DFT results

Compound  Space group  Case  Method  Remark  ω$_{max}$(Γ) [cm⁻¹]  measured
tetragonal ZrSiS  P4/nmm  ε$_{biax}$ = +1.2% in the (001) plane  MACE-MPA-0+D3(BJ) (machine-learned potential)  without LO-TO splitting  341  unstrained ZrSiS (tetragonal PbFCl-type, P4/nmm): highest zone-centre phonon = 347 cm⁻¹ (single crystal, 300 K, Raman spectroscopy)
tetragonal RuNiAl$_{2}$  P4/mmm  uniaxially strained by +1.6% along [001]  PET-OMat-S (machine-learned potential)  without LO-TO splitting  361  -
hexagonal ZnPb  P$\bar{6}$m2  -  PBEsol  without LO-TO splitting  142  -
AgNaBr2  R-3m  -  PBEsol  without LO-TO splitting  160  -
cubic GaN  -  under 4.5 GPa  GFN1-xTB (tight binding)  without LO-TO splitting  437  GaN (F-43m) at ambient pressure: highest zone-centre phonon = 552 cm⁻¹
rutile (TiO$_{2}$)  -  ε = -2.4% along [001], all other strain components zero  r2SCAN  without LO-TO splitting  837  unstrained TiO2 (rutile, P42/mnm): highest zone-centre phonon = 826 cm⁻¹ (Raman)
TiNb3Ru8Al4  R-3m  -  PET-OMat-S (machine-learned potential)  without LO-TO splitting  320  -
FeCo2Ni4Au  Pmm2  -  MACE-MPA-0 (machine-learned potential)  without LO-TO splitting  240  -